DFT results

Calculations on Cs2HgF4 (space group I4/mmm) with r2SCAN yield a theoretical direct gap Eg^dir of 3.99 eV.
With r²SCAN+D4 with independent particles and HSE06's gap, at 1350 nm, we obtain for monoclinic HfTi2Se2S4 (space group Cm) (gap: HSE06, wavelength: 1350, thickness: 500) a real refractive index (1350 nm) of 4.11 and an optical anisotropy Δn (1350 nm) of 1.740.
Calculations on tetragonal Ba2PtIrN2 (space group P42/mnm) with r2SCAN yield a cell volume per atom of 20.9 Å^3/atom.
Calculations on tetragonal Li4ZnSeS2 (space group I-4m2) with r2SCAN yield a magnetic moment of 0.00 μB/atom.
Calculations on trigonal RbCd2Sb2 (space group P-3m1) with r²SCAN+rVV10 yield a magnetic moment of 0.00 μB/atom.
With r²SCAN+rVV10, we obtain for monoclinic SrAl4O7 (space group C2/c) a cell volume per atom of 13.0 Å^3/atom. In the lab, it shows a volume of 13.03 Å³/atom (diffraction).
With r²SCAN+rVV10, we obtain for cubic Rb3YF6 (space group Fm-3m) a heat of formation of -3.53 eV/atom.
With r²SCAN+rVV10, we obtain for monoclinic NaBeF3 (space group C2/c) a minimum optical phonon frequency at q = 0 of 71 cm^-1 and a max. Gamma-point phonon frequency (incl. LO/TO splitting) of 1062 cm^-1.
Calculations on orthorhombic Li2Pt2H3 (space group Pmmm) with r2SCAN yield a line resistivity at 8 nm linewidth and 300 K (square cross-section, r2SCAN) of 5.8 uOhm cm.
With r2SCAN, we obtain for hexagonal MgMoAs2 (space group P63/mmc) a density of 6.22 g/cc, an energy above the convex hull of competing phases of 51 meV/atom and an atomisation energy per atom of 3.73 eV/atom.
With G₀W₀@r²SCAN, we obtain for tetragonal Li2BaGeSe4 (space group I-42m) a minimum direct band gap Eg (G0W0 on r2SCAN) of 3.03 eV and a ΔEg (direct minus fundamental, G0W0 from r²SCAN) of 0.00 eV. Experiment gives it a band gap of 2.4 eV (tetragonal).
Calculations on Ag3IrTa2S6 (space group R-3m) with r²SCAN+rVV10 yield a magnetic moment of 0.00 μB/atom.
With r2SCAN, we obtain for rhombohedral Th3ScPb3Bi (space group R3m) a heat of formation of -0.56 eV/atom.
With r2SCAN, we obtain for orthorhombic Na2CaPt (space group Cmcm) a magnetic moment of 0.00 μB/atom.
With r²SCAN+rVV10, we obtain for tetragonal SrPt2Si2 (space group P4/nmm) a magnetic moment of 0.00 μB/atom.
With r²SCAN+rVV10, we obtain for MgBiPo (space group R-3m) a density of 6.90 g/cc, an energy above the convex hull of competing phases of 60 meV/atom, an atomisation energy per atom of 2.70 eV/atom and a D(EF) of 0.01 per eV per atom.
Calculations on 2H-MoSe2 with r2SCAN yield an effective mass of electrons of 0.74 m0. In the lab, MoSe2 (1H monolayer, P63/mmc) shows an electron mass of 0.8 m_e (monolayer, temperature dependence of Shubnikov-de Haas oscillation amplitude).
With r2SCAN, we obtain for LiPdBe2 (space group F-43m) a heat of formation of -0.17 eV/atom.
Calculations on orthorhombic LaSnH (space group Cmcm) with r2SCAN yield a heat of formation of -0.83 eV/atom.
Calculations on orthorhombic HF (space group Cmc21) with r2SCAN yield a density of 1.92 g/cc and an energy above the convex hull of competing phases of -1606 meV/atom. Experiment gives HF (Cmc21) a density of 1.66 g/cm³ (solid, 176 K).
Calculations on K2FeGaTe4 (space group I-42m) with r²SCAN+rVV10 yield a cell volume per atom of 31.3 Å^3/atom.
Calculations on rhombohedral Cs4Na3Ac7O14 (space group R3m) with r2SCAN yield a cell volume per atom of 20.5 Å^3/atom.
Calculations on tetragonal NdCo2Ru2B4 (space group P-4) with r²SCAN+rVV10 (remark: 4f moments left out) yield a maximum local magnetic moment of 0.81 μB, a magnetization of 0.00 T, a Fermi-level spin polarization magnitude of 0.0 % and an energy of the lowest non-ferromagnetic order relative to the ferromagnetic state of -7 meV per magnetic atom.
With r2SCAN, we obtain for hexagonal CsMgI3 (space group P63/mmc) a magnetic moment of 0.00 μB/atom.
Calculations on orthorhombic Na4Ti11O24 (space group Cmcm) with r2SCAN (remark: without LO-TO splitting) yield a maximum zone-center phonon frequency (no LO-TO splitting) of 976 cm^-1.
With PBE, we obtain for Mn2Fe2N (space group P4/mmm) a lowest plasma frequency ωp along any direction of 2.32 eV, a max. eigenvalue of the ωp tensor of 2.90 eV, an RMS Fermi velocity vF,rms of 2.13 10⁵ m/s, a product of bulk resistivity and electron mean free path of 15.4 10⁻¹⁶ Ω m², a product of bulk resistivity and mean free path along the most favourable axis of 14.0 10⁻¹⁶ Ω m² and a ρλ figure of merit along the least favorable axis of 19.2 10⁻¹⁶ Ω m².
Calculations on Cs2LiRhBr6 (space group P-3m1) with r²SCAN+rVV10 yield a maximum Brillouin figure of merit n⁷p²/(ρv) of 709.3 10⁻⁹ m² s/kg, an orientation-averaged dn/dp of 57.31 10⁻³ per GPa, a highest photoelastic stress coefficient of 27.29 per TPa and a maximum M2 (longitudinal acoustic mode) of 113 10⁻¹⁵ s³/kg.
With r2SCAN, we obtain for hexagonal KCu3S3 (space group P-62m) a cell volume per atom of 27.8 Å^3/atom.
With r²SCAN+rVV10, we obtain for orthorhombic RbY2CuS4 (space group Cmcm) a magnetic moment of 0.00 μB/atom.
Calculations on KBiS2 (space group R-3m) with r²SCAN+rVV10 yield a density of 4.83 g/cc, an energy above the convex hull of competing phases of -74 meV/atom and an atomisation energy per atom of 3.36 eV/atom.
With isotropic Eliashberg theory in r²SCAN, we obtain for cubic PtCuBe2 (space group Fm-3m) a superconducting critical temperature Tc (isotropic Migdal–Eliashberg, r2SCAN) of 1.3 K.
Calculations on orthorhombic Mo3B (space group Cmcm) with PBEsol yield a heat of formation of -0.26 eV/atom.